Computed values

Experimentally, unstrained SiC (P3m1) has a volume of 10.35 Å³/atom (diffraction). Within PET-OMat-S (machine-learned potential), 33R-SiC (-2% strain applied along the [1-100] axis) is found to have an average volume per atom of 10.3 Å³/atom. tetragonal KZnBi [P4/nmm, No. 129] was studied in DFT (LDA), where its average volume per atom equals 28.1 Å³/atom.